compound; symmetry; system; observed; functional; remark; result
K₃TiTa₂O₉; No. 164; neutral interstitial oxygen, 30-site supercell, all Δμ = 0 relative to the elemental phases; -; r2SCAN+rVV10; -; defect formation energy 1.23 eV
Co₃Ga₂Al; No. 123; neutral cobalt vacancy (next to 4 Al and 4 Ga), 24-site supercell, all Δμ = 0 relative to the elemental phases; -; BEEF-vdW; doubtful: it includes the strain energy of another functional's geometry; defect formation energy 0.72 eV
Ga₅AlP₄As₂; No. 8; -; -; GGA-PBEsol; -; "calculated largest gap near E_F 1.290 eV; calculated E_LUMO − E_HOMO 1.290 eV"
MgNiN; No. 123; (1 1 0) surface, 6.6-Å-thick slab; -; DFT-LDA; -; calculated band-gap energy 0.00 eV
LiCrSe2; R-3m; -; -; PBEsol+U+SOC; -; effective mass of electrons 0.78 m0
CaCo₃B₂; No. 191; neutral cobalt vacancy, calculated in a cell of 36 atoms; -; HSE; -; near-Fermi-level density of states (DOS, window half-width ≈ 0.4 eV) 0.182 states/eV per atom
K₄Ca₄As₃P; No. 107; -; -; r²SCAN; -; effective mass of electrons 0.28 m0
CaSb₂F₁₂; No. 2; -; -; rVV10; -; softest optical mode frequency at q = 0 (negative if unstable) 48.98 cm^-1
anti-K2NiF4-type Ca₄Bi₂O; -; selenium at the bismuth position, 1 of 10 replaced; -; HSE; doubtful; energy of substitution -0.49 eV
ilmenite-type LiNbO3; R-3; Co substituting for Li, 12.5% Co; LiNbO3 (R3c): optical gap 3.95 eV (taking the gap as indirect, at an unstated temperature, by optical absorption, on a near-stoichiometric single crystal); r2SCAN+rVV10; -; "calculated largest gap near E_F 1.893 eV; calculated E_LUMO − E_HOMO 0.838 eV"
WMoSSe₃; No. 11; sheet, 4-layer-thick film; -; r2SCAN+D3(BJ); -; electron affinity 3.86 eV
Ag7Cu; Cmmm; (100) surface, 7.8 Å film; -; optPBE-vdW; -; near-Fermi-level density of states (DOS, window half-width ≈ 0.2 eV) 0.271 states/eV per atom